Computed values

Within HSE06 hybrid DFT, Al2AsSb (space group P-4m2) ((001) in-plane biaxial strain of +1.5%) is found to have a calculated electronic band gap of 1.3 eV.
Cu4I3Cl (space group P-43m) was studied in r²SCAN+D3(BJ), where its calculated electronic band gap equals 1.4 eV.
Within r2SCAN meta-GGA, CdSeO3 (space group R-3c) is found to have a calculated electronic band gap of 0.0 eV.
Within HSE06@PBE, Ca2PI (space group R-3m) ((11-20) in-plane biaxial strain of -2.4%) is found to have a calculated electronic band gap of 2.2 eV.
AlScN2 (space group R3m) (uniaxial strain ∥ [1-100]: +1.6%) was studied in DFT (PBEsol), where its calculated electronic band gap equals 2.8 eV.
NaCl-type CaS was studied in DFT (PBE), where its calculated electronic band gap equals 2.6 eV. In the lab, it shows a band gap of 4.43 eV (NaCl structure, 2 K, indirect, X-Gamma).
rhombohedral KNbO3 (space group R3m) (-0.75% biaxial strain in the (0001) plane) was studied in GW (G₀W₀@PBE), where its calculated electronic band gap equals 3.4 eV.
Cu3Li (space group Pm-3m) was studied in DFT (PBE), where its calculated electronic band gap equals 0.0 eV.
Within DFT (PBEsol), hexagonal CdS ((0001) in-plane biaxial strain of +1%) is found to have a calculated electronic band gap of 1.1 eV. In experiments on unstrained CdS (wurtzite, P63mc), the band gap is 2.42 eV (at Γ).
Within DFT (PBEsol), Ba2N (space group R-3m) ((0001) in-plane biaxial strain of -1.2%) is found to have a calculated electronic band gap of 0.0 eV. As measured, unstrained Ba2N (R-3m) has a band gap of 0 eV (metallic, no gap).
Within DFT-LDA, TlCa (space group R-3m) is found to have a calculated electronic band gap of 0.0 eV.
VTaC2 (space group R3m) was studied in DFT (PBEsol), where its calculated electronic band gap equals 0.0 eV.
w-BN ((10-10) in-plane biaxial strain of +2%) was studied in non-SCC DFTB (tight binding), where its calculated electronic band gap equals 8.1 eV. As measured, unstrained BN (phase not stated) has a band gap of 6.4 eV (300 K, indirect).
cubic perovskite TaKO3 (uniaxial strain ∥ [001]: -1.5%) was studied in DFT (PBEsol), where its calculated electronic band gap equals 2.1 eV. As measured, unstrained TaKO3 (perovskite, Pm-3m) has a band gap of 3.5 eV (approximate).
ZnNaAs (space group P4/nmm) ((001) plane strained biaxially by -2.25%, remaining dimensions unchanged) was studied in WC, where its calculated electronic band gap equals 0.5 eV.
tetragonal TiPbO3 (space group P4mm) was studied in HSE06 hybrid DFT, where its calculated electronic band gap equals 3.0 eV.
B4 ZnO ((0001) in-plane biaxial strain of -1%) was studied in HSE06 hybrid DFT, where its calculated electronic band gap equals 2.5 eV. In experiments on unstrained ZnO (P63mc), the band gap is 3.44 eV (0 K).
Within SCC-DFTB (tight binding), hcp Ag (uniaxial strain ∥ [1-100]: +3%) is found to have a calculated electronic band gap of 0.0 eV. When unstrained Ag (Fm-3m) is measured, the band gap is 0 eV (a metal, no gap).
Within DFT-LDA, half-Heusler PtYSb is found to have a calculated electronic band gap of 0.5 eV. Experimentally, it has a band gap of 0.16 eV (high-temperature resistivity).
Within r2SCAN meta-GGA, Ni3Si (space group Pm-3m) (at 6 GPa) is found to have a calculated electronic band gap of 0.0 eV. When Ni3Si (Pm-3m) at ambient pressure is measured, the band gap is 0 eV (metallic, no gap).
brucite MgH2O2 (space group P-3m1) (+0.5% uniaxial strain along [11-20]) was studied in DFT-LDA, where its calculated electronic band gap equals 4.3 eV.
rocksalt CaSe (under 1.5 GPa pressure) was studied in revPBE+D3(BJ), where its calculated electronic band gap equals 2.0 eV. In experiments on CaSe (NaCl type, Fm-3m) at ambient pressure, the band gap is 3.85 eV (single crystal, 2 K, indirect, X conduction band to Γ valence band).
Within DFT-LDA, ilmenite-type ZnSiO3 (space group R-3) is found to have a calculated electronic band gap of 4.2 eV.
GaAlScN3 (space group P3m1) was studied in DFT-LDA, where its calculated electronic band gap equals 1.3 eV.